| Formula | Symmetry | System | Method | Remark | Result | experimental value |
|---|---|---|---|---|---|---|
| SnGe5Si2 | R3m, no. 160 | - | r2SCAN+SOC | - | mean atomic volume 24 Å³ per atom | - |
| MgHgS2 | P-4m2, no. 115 | - | PET-OMAD-S (machine-learned potential) | - | elastic stiffness constant C44 24.05 GPa; Poisson's ratio (Voigt–Reuss–Hill average) 0.371; polycrystalline P-wave velocity 3.951 km s⁻¹; aggregate shear-wave velocity V_S 1.790 km s⁻¹; Debye temperature (elastic) 208.8 K | - |
| MgLaGe2 | P4/mmm, no. 123 | cell parameters taken from MgLaSn2 | optB88-vdW | without LO-TO splitting | highest optical phonon frequency at Γ 171 cm^-1 | - |
| InAl2BN4 | P-42m, no. 111 | +1.2% strain applied along the [001] axis | vdW-DF-cx | - | calculated bandgap 2.2 eV | - |
| LaBrClI | Pm, no. 6 | shear strain of +2.25% between the [100] and [010] directions | PBEsol | without LO-TO splitting | highest optical phonon frequency at Γ 211 cm^-1 | - |
| Ga3AlBP5 | R3m | -2.25% uniaxial strain along [11-20] | PBEsol | - | mean atomic volume 18 Å³ per atom | - |
| ZnAlSbS | R3m, no. 160 | - | PET-OMat-S (machine-learned potential) | - | mean atomic volume 25 Å³ per atom | - |
| GaBiSe4 | Cmmm, no. 65 | - | r2SCAN | - | electronic DOS in a window of about ±0.2 eV centered on the Fermi energy 0.807 states/eV per atom | - |
| SrN6 | Fddd, no. 70 | at a pressure of 7.5 GPa | r2SCAN | - | lowest zone-centre optic mode frequency (negative when imaginary) -74.20 cm^-1 | - |
| Hg2Al | Cmmm, no. 65 | - | LDA | - | electronic DOS in a window of about ±0.2 eV centered on the Fermi energy 0.354 states/eV per atom | - |
| FeB-type manganese monoboride | - | - | TM | - | electronic DOS in a window of about ±0.2 eV centered on the Fermi energy 0.425 states/eV per atom; spin polarization near E_F 30.83 %; largest local magnetic moment (spin contribution) 1.987 μB | - |
| InBiTa2O8 | P-1, no. 2 | - | PBEsol | - | lowest zone-centre optic mode frequency (negative when imaginary) 52.37 cm^-1 | - |
| helium (He) | Pm-3n, no. 223 | - | r2SCAN+D3(BJ) | doubtful: two programs disagree under rVV10; without LO-TO splitting | highest optical phonon frequency at Γ 38 cm^-1 | - |
| Ba2Ag2CoO2Se2 | I4/mmm, no. 139 | - | rVV10 | - | electronic DOS in a window of about ±0.2 eV centered on the Fermi energy 0.444 states/eV per atom; spin polarization near E_F -73.27 %; largest local magnetic moment (spin contribution) 1.967 μB | ordered moment 3.97 μB (for Co, 5 K, powder neutron diffraction) |
| Pb6CdSe7 | I4/mmm, no. 139 | +1% biaxial strain parallel to (110), zero out-of-plane strain | HSE06 | - | calculated E_g (direct) 1.023 eV; E_strain 2.025 meV per atom; mean in-plane stress (negative in compression) 1.085 GPa | - |
| RbFeO6Cl | P312 | - | PBEsol | - | calculated bandgap 0.2 eV | - |
| La2MnZnN | P4/mmm, no. 123 | - | rMGGAC | - | electronic DOS in a window of about ±0.4 eV centered on the Fermi energy 0.589 states/eV per atom; largest local magnetic moment (spin contribution) 3.644 μB | - |
| Bi2STeF2 | P3m1, no. 156 | - | r2SCAN+D3(BJ) | - | E_form -1.3 eV/atom | - |
| Ba2SrSc | P4mm, no. 99 | - | rev-vdW-DF2 | - | calculated bandgap 0.0 eV | - |
| Nb2CoAl8 | P4/mmm, no. 123 | - | PBEsol | - | mean atomic volume 15 Å³ per atom | - |
| WRu2Co | P4/mmm, no. 123 | - | HSE06 | - | calculated bandgap 0.0 eV | - |
| Mg3Zn4S5Se2 | R3m, no. 160 | - | r2SCAN | - | lowest zone-centre optic mode frequency (negative when imaginary) 30.67 cm^-1 | - |
| Mg2CdZnSe4 | P-4m2, no. 115 | biaxially strained by -1% in the (110) plane | PBEsol | - | static relative permittivity 9 | - |
| Si2GeSn | P-4m2 | - | PBEsol | - | bulk modulus K 69 GPa | - |
| Cs2K3LiF6 | C2, no. 5 | - | r2SCAN | without LO-TO splitting | highest optical phonon frequency at Γ 407 cm^-1 | - |
| NaCu3Se2 | P-3m1, no. 164 | - | r2SCAN | doubtful: two programs disagree under PBEsol | unit-cell parameter c 6.116 Å | - |
| platinum silicide (PtSi) | C2/m, no. 12 | - | HSE12s | - | calculated bandgap 0.0 eV | PtSi (phase not stated): band gap 0 eV (metallic, no gap) |
| MgPb2SSe2 | P-3m1 | - | LAK | - | E_form -0.9 eV/atom | - |
| In4NPAs2 | R3m, no. 160 | -2% strain applied along the [1-100] axis | r2SCAN | - | cell length a 4.038 Å; unit-cell parameter c 40.52 Å; density 5.614 g/cm3; average nearest-neighbour interatomic distance 2.428 Å; shortest center-to-vertex distance in the P coordination polyhedron 2.512 Å; d_max from P to its first coordination shell 2.562 Å | - |
| PtZn | P4/nmm, no. 129 | - | PBEsol | - | E_form -0.3 eV/atom | - |
| Ni2PdIn | P4/mmm | - | OFR2 | - | net magnetization 0.2 μB per atom | - |
| Mg4Zn4S7Se | P3m1, no. 156 | - | r2SCAN+SOC | - | E_form -1.3 eV/atom | - |